LaIr2GeP [P4/nmm, #129]
functional: DFT-r2SCAN
cell volume per atom: 17.6 Å³ per atom

iron monoaluminide [Imma, #74]
functional: r2SCAN+rVV10
cell volume per atom: 12.6 Å³ per atom
experimental value: FeAl (Pm-3m): volume = 12.32 Å³/atom (diffraction)

TaMo3S4Se4 [Pm, #6]
functional: rVV10
cell volume per atom: 20.3 Å³ per atom

Sr2SnP2 [Cmc21, #36]
functional: DFT-PBEsol
cell volume per atom: 26.7 Å³ per atom

indium(II) bromide [Pnna, #52]
functional: DFT-HSE06
cell volume per atom: 38.6 Å³ per atom

CsRbPdSe2 [C2/m, #12]
functional: BEEF-vdW
cell volume per atom: 33.1 Å³ per atom

Li2IrBr6 [R-3, #148]
functional: optPBE-vdW
cell volume per atom: 25.5 Å³ per atom

TbAl2Ge2 [P-3m1, #164]
functional: CHGNet 0.3.0 (machine-learned potential)
cell volume per atom: 21.2 Å³ per atom
experimental value: volume = 20.72 Å³/atom (diffraction)

SrFe2O6 [P-31m]
functional: DFT-PBEsol
remark: not the ground state
cell volume per atom: 12.3 Å³ per atom

CoAgCu [C2/m, #12]
functional: DFT-PBEsol
cell volume per atom: 12.9 Å³ per atom

Ba6Al3InO12 [Amm2]
functional: DFT-r2SCAN
cell volume per atom: 15.4 Å³ per atom

Ta3V3RhNi [R3, #146]
functional: DFT-r2SCAN
cell volume per atom: 14.8 Å³ per atom

Cd4ZnSeTe4 [I-4m2]
functional: PET-MAD-S 1.6+D3(BJ) (machine-learned potential)
cell volume per atom: 31.9 Å³ per atom

HfZr3Ti4Mn4Ru4 [P-43m]
functional: MACE-MPA-0 (machine-learned potential)
cell volume per atom: 15.6 Å³ per atom

NbW2Pt2Si6 [Cm, #8]
functional: PET-OMAD-S (machine-learned potential)
cell volume per atom: 14.3 Å³ per atom

Co2NiAl [R3m, #160]
functional: DFT-PBEsol
cell volume per atom: 11.2 Å³ per atom

Pd2Ag7 [P-31m, #162]
functional: PET-OMat-S (machine-learned potential)
cell volume per atom: 17.1 Å³ per atom

Sc10Bi3Sb5Te2 [Amm2, #38]
functional: DFT-r2SCAN
cell volume per atom: 26.0 Å³ per atom

RbNaTlBi [R3m, #160]
functional: DFT-HSE06
cell volume per atom: 39.9 Å³ per atom

Au3InSb2 [I4/mmm, #139]
functional: MACE-MPA-0 (machine-learned potential)
cell volume per atom: 24.0 Å³ per atom

TaIrGe [P-43m, #215]
functional: MACE-MPA-0 (machine-learned potential)
cell volume per atom: 19.0 Å³ per atom

ordered In0.75Al0.25As [Amm2, #38]
functional: DFT-r2SCAN
cell volume per atom: 27.0 Å³ per atom

ordered In0.5GaAl0.5O3 [R-3, #148]
functional: DFT-r2SCAN
cell volume per atom: 10.5 Å³ per atom

spinel SnGe2N4
functional: DFT-PBEsol
cell volume per atom: 11.0 Å³ per atom

dilead trioxide [P21/c, #14]
functional: DFT-r2SCAN
cell volume per atom: 15.6 Å³ per atom
experimental value: volume = 15.28 Å³/atom (diffraction)

CsRbPdH4 [I-4m2, #119]
functional: DFT-HSE06
cell volume per atom: 23.7 Å³ per atom

americium monophosphide [Fm-3m, #225]
functional: PBEsol+D4
cell volume per atom: 21.5 Å³ per atom
experimental value: volume = 23.29 Å³/atom (diffraction)

cubic perovskite sodium metaniobate
functional: DFT-HSE06
cell volume per atom: 12.1 Å³ per atom
experimental value: volume = 12.24 Å³/atom (diffraction)

Nb3Cr [Fm-3m]
functional: SOGGA
cell volume per atom: 15.8 Å³ per atom

Nb2TaMo3W3 [Cm, #8]
functional: DFT-PBEsol
cell volume per atom: 16.1 Å³ per atom

La2Ni4Sb2CN [C2/m, #12]
functional: DFT-PBEsol
cell volume per atom: 16.1 Å³ per atom

CsC2N5 [C2/c, #15]
functional: DFT-r2SCAN
cell volume per atom: 17.3 Å³ per atom